Calculations on LaYP₂O₈ in #119 with DFT-PBE yield a V/N of 13.3 A^3/atom.

Calculations on an ilmenite-type LiNbO₃(0001) slab in #148 (14.2 Å slab) with DFT-PBE yield a VBM depth below vacuum of 6.92 eV.

With DFT-PBE, we obtain for Ta₂Nb₂MoWP₆ in #38 (remark: doubtful: it includes the strain energy of another functional's geometry) a formation energy from the elements of -0.85 eV per atom.

Calculations on a Mg₄CdSe₅(11-20) slab in #160 (4.3 Å slab) with DFT-PBE yield a mean nearest-neighbour distance of 2.522 Å, a separation of the film's two opposite outermost atomic planes of 2.709 Å and a smallest interatomic separation of 2.510 Å.

Calculations on neutral Hᵢ in NaOH in #57 (24-atom supercell, referenced to the pure elements) with SevenNet-l3i5 (machine-learned potential) yield a formation energy of 1.28 eV.

Calculations on Pb_Sb (4-fold site) in LaPd₂Sb₂ in #129 (25% Pb doping) with DFT-r2SCAN yield a DOS within ~0.4 eV of E_F of 0.429 states/eV per atom.

With DFT-PBEsol, we obtain for a neutral Ti vacancy in rutile TiO2 in P42/mnm (24-atom cell) a mean outward displacement of first-shell atoms from the defect site of 0.164 Å and a maximum host-atom displacement Δr_max of 0.442 Å.

Calculations on the (100) surface of InAl2P2As in Imm2 (4.0 Å film) with DFT-PBE yield a VBM depth below vacuum of 5.85 eV.

Calculations on a neutral Si vacancy (site 2 of 2) in Nb2Si3C5 in Cm (30-atom cell, from the pure elements) with DFT-r2SCAN yield a formation energy of 1.42 eV.

With HSEsol, we obtain for Mg₄SnSiO₈ in #216 a calculated VBM–CBM gap of 4.90 eV.

With DFT-PBE, we obtain for a SnGe₃(100) slab in #31 (H-capped slab of thickness 6.3 Å) an E_vac − E_CBM of 3.28 eV.

Calculations on a CoPdGe(100) slab in #129 (8.9 Å slab) with DFT-r2SCAN (remark: doubtful: it includes the strain energy of another functional's geometry) yield a surface energy σ of 1.51 J/m².

With r2SCAN+rVV10, we obtain for Bi_Ti in Hf₃TiS₅Se₃ in #156 (1/4 substitution) (remark: doubtful) a net magnetic moment of the simulation cell (spin only) of 0.387 Bohr magnetons and a max. atomic spin moment m_s of 0.040 Bohr magnetons.

With DFT-PBE, we obtain for a (0001) thin film of Rb₃Bi (approx. thickness 12 Å, Cs instead of the outermost Rb) a VBM depth below vacuum of 1.94 eV.

Calculations on Al₃AsSb₂ in #156 with DFT-PBEsol yield a formation energy from the elements of -0.18 eV per atom.

Calculations on an isolated sheet of Bi₂Sb₂S₃Te₃ with DFT-r2SCAN yield a VBM depth below vacuum of 5.69 eV.

With DFT-PBE, we obtain for a FeB-type HfSi(100) slab (10.2 Å slab) a WF of 2.76 eV.

Calculations on elpasolite K₂LiAlF₆ with DFT-PBE yield a bulk modulus B of 48 GPa.

With DFT-PBE, we obtain for the (111) surface of LuIn3 in Pm-3m (10.3 Å film) a WF of 4.03 eV.

With DFT-PBE, we obtain for Zr2AsP3S12 in Pm an ε_∞ (isotropic average) of 6.349 and a direction-averaged n(0) of 2.520.

With DFT-PBEsol, we obtain for the (100) surface of Ti2W3 in C2/m (6.4 Å film) a surface energy σ of 3.58 J/m².

Calculations on a LaIrP(110) slab in #109 (8.7 Å slab) with DFT-r2SCAN yield a WF of 3.38 eV.

Calculations on P_C (site 6 of 6) in SnSi₅C₆ in #156 (1/24 substitution) with DFT-PBEsol yield a lattice parameter along the a axis of 3.172 Å, a c-axis lattice parameter of 15.77 Å, an average distance from the dopant site to its 4 nearest neighbors of 2.268 Å and a relative change in volume per atom of 2.117 %.

Calculations on the (001) surface of RhGe in Pnma (6.5 Å film) with DFT-PBEsol yield a calculated VBM–CBM gap of 0.00 eV. As measured, bulk RhGe (B31 (MnP type), Pnma) has a band gap of 0 eV (a metal, no gap).

With vdW-DF, we obtain for GeTiO₃ in #99 a V/N of 13.9 A^3/atom.

With DFT-PBEsol, we obtain for Ge_Ga (site 1 of 2) in Ga₃AlAs₄ in #115 (+1% biaxial strain in the (001) plane, 1/12 doping) (remark: doubtful) a c-axis lattice parameter of 11.19 Å.

With DFT-PBEsol, we obtain for neutral V_N (site 2 of 4) in Hf₂Zr₃CN₄ in #8 (30-atom supercell, referenced to the pure elements) a formation energy of 3.42 eV.

With DFT-r2SCAN, we obtain for a zinc blende BN(110) slab (12.8 Å slab) a calculated E_g (direct) of 3.667 eV. Measurements on BN (hexagonal (h-BN), P63/mmc) find a smallest direct gap of 6.45 eV (film, doped, 300 K, photocurrent excitation spectroscopy).

Calculations on Sn₂ZrTiO₆ in #160 with DFT-PBE yield a calculated largest eigenvalue gap in the neighborhood of the Fermi level of 2.131 eV and a calculated energy gap between occupied and unoccupied states of 2.131 eV.

With MACE-MPA-0 (machine-learned potential), we obtain for MoWFe₂Ga₄Ge₄ in #121 a formation energy from the elements of -0.01 eV per atom.

Calculations on an InGaAlP₃(11-20) slab in #156 (4.0 Å slab) with DFT (LDA) yield a calculated VBM–CBM gap of 1.88 eV.

Calculations on B2 CoAl with DFT-PBEsol yield a DOS within ~0.4 eV of E_F of 0.498 states/eV per atom.